Simulation summary

[HSE06] B-Ta2O5: theoretical minimum direct band gap = 4.92 eV, theoretical E_g^SOC = 4.68 eV; vs experimental value: Ta2O5 (Amm2): band gap 4.0 eV (powder, diffuse reflectance)
[r²SCANh] Cs2K3Li3BaCaNi2As4S4 in P-1: formation energy from the elements = -1.16 eV per atom
[r²SCAN] Rh2ZnTe in Fm-3m: net spin moment = 0.00 μ_B/atom
[r²SCAN] ordered Cu3Sb0.25As0.75 in R3c: shear modulus G = 35 GPa, Young modulus = 94 GPa
[r²SCAN] NaInAl2Se4 in I422: r2SCAN-calculated ε_inf = 7.07
[r²SCAN] Ba3IrO6 in C2/m: crystallographic density D_x = 6.91 g/cm³, energy relative to competing phases = -8 meV atom⁻¹, cohesive energy of the solid = 5.25 eV per atom
[r²SCAN+rVV10] RaCd2As2 in P-3m1: shear modulus G = 29 GPa, Young modulus = 73 GPa
[r²SCAN] GdGe39AsSe32S7 in P1: atomic volume = 24.7 Å³/atom